SrRhSi2 in No. 11, (10-1) facet
functional: r²SCAN
surface energy per unit area: 1.09 J m⁻²

Na2Ni3O5 in No. 12, (10-2) facet
functional: r2SCAN+U+rVV10
work function: 4.52 eV

Sn7SiO16 in No. 5
functional: r2SCANh
atomic volume: 11.2 Å³/atom

NaLaPdO3 in P-1
functional: HSE06
computed smallest direct band-gap energy E_g,dir: 3.47 eV

lithium digermanate in No. 37
functional: r²SCAN
formation energy per atom: -2.00 eV atom⁻¹

IrCu in No. 166
functional: r²SCAN
atomic volume: 13.1 Å³/atom

Bi4SnSi5O18 in No. 6
functional: r2SCANh
formation energy per atom: -2.27 eV atom⁻¹

W6Fe6C in No. 227
functional: r²SCAN
atomic volume: 12.9 Å³/atom
observed: volume = 12.56 Å³/atom (diffraction)

orthorhombic palladium monosilicide, (111) facet, slab: large
functional: r²SCAN
CO adsorption energy using the regularized-restored SCAN (r²SCAN) functional: -1.184 eV

AlSiS in No. 166, neutral sulfur vacancy
functional: HSE06
change in net magnetic moment per vacancy: 0.00 μB

Pb16Zn4Ti4Nb7SbO48 in No. 8
functional: G0W0 with spin-orbit coupling
computed bandgap energy: 3.08 eV

zinc-blende ZnPo, (110) facet
functional: the study of adsorption in HSE06 (starting from r2SCAN's structures)
E_ads(O) from HSE06: 2.16 eV
E_ads(S) from HSE06: 0.56 eV
difference in adsorption energies (O minus S) at the HSE06 level: 1.60 eV

Sn6GeO8 in No. 216
functional: HSE06
n-type Fermi surface complexity factor N_v*K* from HSE06: 3.9
HSE06 electron effective mass along the lightest direction: 0.49 mₑ
largest principal electron effective mass (HSE06): 0.49 mₑ
minimum vertical separation between the two lowest conduction bands near the CBM (HSE06): 1.17 eV
assured Fermi surface complexity factor for electrons from HSE06: 3.9
assured electron DOS mass m_de calculated with the HSE06 hybrid functional: 1.21 mₑ

K2U7O22 in No. 55
functional: r²SCAN
formation energy per atom: -3.17 eV atom⁻¹

RbTlO in No. 12
functional: HSE06
computed smallest direct band-gap energy E_g,dir: 2.60 eV

K2CuCl5 in No. 62, (010) facet
functional: r2SCAN+rVV10
remark: may be polar
surface energy per unit area: 0.26 J m⁻²

PrCoGe in No. 129
functional: r²SCAN
formation energy per atom: -0.59 eV atom⁻¹

K3NdAs2S8 in C2/c
functional: r2SCAN+rVV10
remark: 4f moments left out
magnetization M: 0.00 μB/atom

La3Ir2B2N3 in No. 139
functional: GGA-PBEsol
rigidity modulus: 76 GPa
elastic modulus: 201 GPa

Nb4W2Mo3 in No. 164
functional: r²SCAN
compression modulus: 238 GPa

Ba7SrGa32O56 in No. 5
functional: r²SCAN
formation energy per atom: -2.29 eV atom⁻¹

CaPtSi2 in No. 63
functional: r²SCAN
compression modulus: 107 GPa

CrZr27Te26 in No. 38, (100) facet
functional: r²SCAN
surface energy per unit area: 1.30 J m⁻²

SrLaNi8B2 in P6/mmm, (10-12) surface, no spin
functional: GGA-PBEsol
surface energy per unit area: 1.91 J m⁻²

Rb2Te3O7 in No. 2
functional: HSE06
computed smallest direct band-gap energy E_g,dir: 4.42 eV
computed band-gap energy (incl. SOC): 4.38 eV

Zn2InSbO6 in R3, (0001) surface
functional: r²SCAN
remark: may be polar
surface energy per unit area: 1.38 J m⁻²

Fe2Zn5 in No. 12
functional: r²SCAN
magnetization M: 0.72 μB/atom

Ta3AlC2 in P63/mmc
functional: r²SCAN
D_calc: 12.45 g/cm³
crystal binding energy relative to isolated atoms: 7.77 eV atom⁻¹
N(E_F): 0.072 per eV per atom
observed: density = 12.2 g/cm³ (theoretical density from lattice parameters)

Ruddlesden–Popper LiLaTiO4
functional: HSE06
computed bandgap energy: 4.05 eV

Ta4MoC4 in No. 87, (001) facet
functional: r²SCAN
surface energy per unit area: 2.05 J m⁻²

BaZn2O3 in No. 71, fluorine at an interstitial site
functional: the study of a defect (r2SCAN, against HSE06's band edges)
defect formation energy at mid-gap under the most favorable growth conditions: 2.43 eV
interstitial formation energy at mid-gap (elemental reference): -1.51 eV

Zn2TeS in Pna21
functional: HSE06
computed smallest direct band-gap energy E_g,dir: 2.79 eV
computed band-gap energy (incl. SOC): 2.61 eV
observed: ZnS0.5Te0.5 (alloy): band gap = 2.36 eV